DFT (r2SCAN) gives rhombohedral LaZn3As3 in R-3 an average volume per atom of 23 Å³/atom. When LaZn3As3 (Pnma) is measured, the volume is 21.41 Å³/atom (296 K, diffraction).

r2SCAN+rVV10 gives orthorhombic B2AsP (120) in Pmc21 a surface energy of 1.6 J m-2.

r2SCAN+U predicts that CoPtO2 delafossite has a mass density of 11.57 g/cm^3, an energy above the convex hull of competing phases of -45 meV per atom and a N(E_F) of 0.09 per eV per atom.

r2SCAN+rVV10 gives the (111) surface of half-Heusler ZrPdGe in F-43m a surface energy of 2.1 J m-2.

DFT (r2SCAN) predicts that cubic Ti3Ni3Sb4 in I-43d has a bulk modulus K of 122 GPa.

DFT (r2SCAN) predicts that tetragonal Ca3Ag8PtV16O48 (110) in P4 (remark: perhaps lowered by a distortion) has a surface energy of 1.0 J m-2.

hybrid DFT (HSE06) gives tetragonal IrVO4 in I41md a calculated smallest direct gap of 0.75 eV, a mass density of 8.38 g/cm^3 and an energy above the convex hull of competing phases of 24 meV per atom.

r2SCAN+rVV10 gives trigonal Al3SbTe3 in P-3m1 an average volume per atom of 33 Å³/atom.

DFT (r2SCAN) predicts that tetragonal LiTa3Os4 (213) in I41/amd has an electron work function of 4.1 eV.

DFT (LDA) gives hexagonal Ni9Sn4Te8 in P63/mmc an average volume per atom of 19 Å³/atom.

r2SCAN+D3 gives cubic Co3CuGa4 in Im-3m a shear elastic modulus of 75 GPa and an elastic modulus (E) of 197 GPa.

DFT (r2SCAN) predicts that monoclinic BaZn2(AsO4)2 in P21/c has a bulk modulus K of 55 GPa.

DFT (r2SCAN) gives tetragonal ScMg2Si2 (001) in P4/mbm an electron work function of 3.5 eV.

DFT (r2SCAN) predicts that orthorhombic LaIrGa (101) in Pnma (remark: on (101), nearest to Ir and La) has a DFT-r2SCAN energy of side-by-side CH4 dissociation products of 0.12 eV.

r2SCAN+rVV10 gives rhombohedral Rb3Na2CuSb2 in R-3m an average volume per atom of 32 Å³/atom.

DFT (r2SCAN) predicts that tetragonal Nb8AsS in P4mm has a mass density of 7.91 g/cm^3, an energy above the convex hull of competing phases of 84 meV per atom, an E_coh of 6.09 eV/atom and a N(E_F) of 0.87 per eV per atom.

DFT (r2SCAN) gives cubic Co2ZrIn (110) in Fm-3m (remark: on (110), nearest to Co) a DFT-r2SCAN energy of side-by-side NH3 dissociation products of -1.94 eV.

r2SCAN+rVV10 gives monoclinic AcSe2 (100) in P21/c a surface energy of 0.6 J m-2.

hybrid DFT (HSE06) gives rhombohedral Ba3NdInO6 in R-3c (remark: 4f levels left out) a calculated smallest direct gap of 4.73 eV.

a fit to the RPA's screening (on r2SCAN's bands) gives cubic CdTe in Pa-3 a range-separation parameter μ of 1.16 Å⁻¹.

r2SCAN+rVV10 predicts that rhombohedral TlSc3(BO3)4 in R32 has a conduction-band effective mass of 0.77 m_0.

the study of adsorption in HSE06 (starting from r2SCAN's structures) predicts that stage-1 KC8 (001) has an O adsorption energy (HSE06) of 0.48 eV.

r2SCAN+rVV10 predicts that monoclinic In2SbSe2 in C2/m has a lowest antisite pair formation energy of 2.17 eV.

the study of a magnetic slab (r2SCAN) gives L21 MnCo2As (face: (1 1 0)) a bulk-to-surface increase in magnetic moment Δμ of the most strongly magnetic species of 0.36 Bohr magnetons.

DFT (r2SCAN) predicts that tetragonal Ba2CdS2F2 in P42/nmc has an average volume per atom of 23 Å³/atom.

DFT (r2SCAN) predicts that monoclinic Ca12Hf5GeO24 in P2/m has a formation energy from the elements of -3.4 eV/atom.

DFT (r2SCAN) predicts that Hg8ZnTe9 in C2 has a clamped-ion permittivity ε_∞ computed with the r2SCAN functional of 14.10.

DFT (r2SCAN) predicts that tetragonal ScB2 (101) in I41/amd has a surface energy of 2.7 J m-2.

r2SCAN+rVV10 gives triclinic AlIrI2Br4 in P-1 a net magnetic moment μ of 0.0 μB per atom.

DFT (r2SCAN) predicts that orthorhombic CaLaCu4 in Imm2 has a mass density of 6.29 g/cm^3, an energy above the convex hull of competing phases of 16 meV per atom, an E_coh of 3.74 eV/atom and a N(E_F) of 0.54 per eV per atom.

DFT (r2SCAN) predicts that Na2SiTeSe2 in Cmc21 has a net magnetic moment μ of 0.0 μB per atom.

DFT (PBEsol) gives cubic Ti2ReAl (100) in Fm-3m a surface energy of 2.6 J m-2.